Compound & Space group & System & Method & Remark & Result & observed \\
\hline
Co₄La₃LuSn₂ & Amm2 & under 1.5 GPa pressure & PBEsol & - & a-axis length 3.946 Å; unit-cell parameter b 9.948 Å; unit cell dimension c 10.12 Å; density ρ 8.898 g/cm³; avg. NN distance r_NN 2.594 Å; minimum first-shell distance around Sn 2.736 Å & - \\
LiH3O2 & C2/m & +1.5% biaxial strain in the (001) plane & r2SCAN+D4 & doubtful & m_h* (harmonic average over directions) 3.407 m_e & - \\
AsSbZn & P3m1 & -4.5% (0001) biaxial strain, out-of-plane dimension fixed & LDA & - & average DOS within approximately ±0.2 eV of the Fermi level 0.334 states/eV per atom; average v_F 10.42 10⁵ m/s & - \\
ZnTiP2O8 & C2/m & - & r²SCAN & - & m_h* (harmonic average over directions) 2.104 m_e & - \\
CaGeTe₂ & Fd3̄m & - & LDA & - & volume 27.9 A^3/atom & - \\
CuAl2-type AgIn₂ & - & - & LDA & - & average DOS within approximately ±0.2 eV of the Fermi level 0.380 states/eV per atom & - \\
Fe3Ni & R-3m & - & r²SCAN & - & volume 11.5 A^3/atom & - \\
Al4As3Sb & P-4m2 & - & MS1 & - & volume 24.8 A^3/atom & - \\
ErNbO₆Pb₂ & Fm3̄m & - & MVS & - & total magnetic moment per atom 0.30 μ_B/atom & - \\
B₃N₄Sb & Cm & - & ωB97X & - & calculated direct gap E_g,dir 5.000 eV & - \\
Al₃Ca₂GaTe₈ & C2 & - & r²SCAN & - & volume 34.6 A^3/atom & - \\
Al₄In₂N₃P₃ & P3m1 & - & PBEsol & - & volume 16.6 A^3/atom & - \\
InSbF6 & C2/m & - & PBEsol & - & calculated band gap 2.77 eV & - \\
Ba3SeO6 & R-3 & - & HSE06 & - & a-axis length 6.116 Å; unit cell dimension c 14.53 Å; density ρ 6.211 g/cm³; avg. NN distance r_NN 2.073 Å & - \\
3R-AgInO₂ & - & under +2.25% shear between [11̄00] and [112̄0] & PBEsol & doubtful: the gap is so narrow that the bands may be inverted & m_h* (harmonic average over directions) 0.831 m_e & - \\
C₆H₉N₃S₂ & P2₁ & biaxial ε_∥ = +2.4%, (001) plane & r2SCAN+D3(BJ) & - & strain energy 0.546 meV per atom; direction-averaged in-plane stress σ_ip (positive for tension) 0.344 GPa & - \\
Co₄Cu₂NiRh & P4/mmm & fixed Ir₂RhCo₄Ni cell & HLE17 & - & total magnetic moment per atom 1.05 μ_B/atom & - \\
Co₃Ga & Pm3̄m & +2% (001) biaxial strain, out-of-plane dimension fixed & OFR2 & - & average DOS within approximately ±0.2 eV of the Fermi level 0.882 states/eV per atom; average v_F 2.250 10⁵ m/s; spin polarisation in the vicinity of the Fermi level -77.78 %; highest spin magnetic moment among all atomic sites 1.461 Bohr magnetons; strain energy 8.320 meV per atom; direction-averaged in-plane stress σ_ip (positive for tension) 7.436 GPa & - \\
CdSn2S3 & I4/mmm & I4mm order & r2SCAN+rVV10 & - & average DOS within approximately ±0.4 eV of the Fermi level 0.063 states/eV per atom; ΔE vs. I4/mmm order 0.000 meV per atom & - \\
ordered Mg₀.₅Hg₀.₅S & P3m1 & - & HSEsol & - & volume 23.7 A^3/atom & - \\
Al₃CuNiPdZr₃ & P6̄ & biaxial ε_∥ = +0.75%, (112̄0) plane & MACE-MPA-0 (machine-learned potential) & - & volume 17.0 A^3/atom & - \\
Co₃FeMnNi₃ & P4mm & - & MEAM (force field) & without LO-TO splitting & top zone-centre optical mode 292 1/cm & - \\
Se₈Zn₉ & Fm3̄m & - & SevenNet-l3i5 (machine-learned potential) & - & polycrystalline shear modulus in the Voigt-Reuss-Hill approximation 9.30 GPa; isotropic Young's modulus in the Voigt–Reuss–Hill (VRH) scheme 24.63 GPa; C11 31.60 GPa; C12 19.22 GPa; C44 12.22 GPa; Poisson's ratio from the Hill-averaged bulk and shear moduli 0.324 & - \\
La₂LiO₆Ru & P2₁/c & biaxial ε_∥ = +1.2%, (001) plane & PBEsol & - & highest spin magnetic moment among all atomic sites 1.867 Bohr magnetons; median photon energy hν for optical transitions 5.859 eV; strain energy 1.589 meV per atom; direction-averaged in-plane stress σ_ip (positive for tension) 2.041 GPa & unstrained La2LiO6Ru (P21/c): ordered moment 2.2 μB (powder, for Ru, neutron diffraction) \\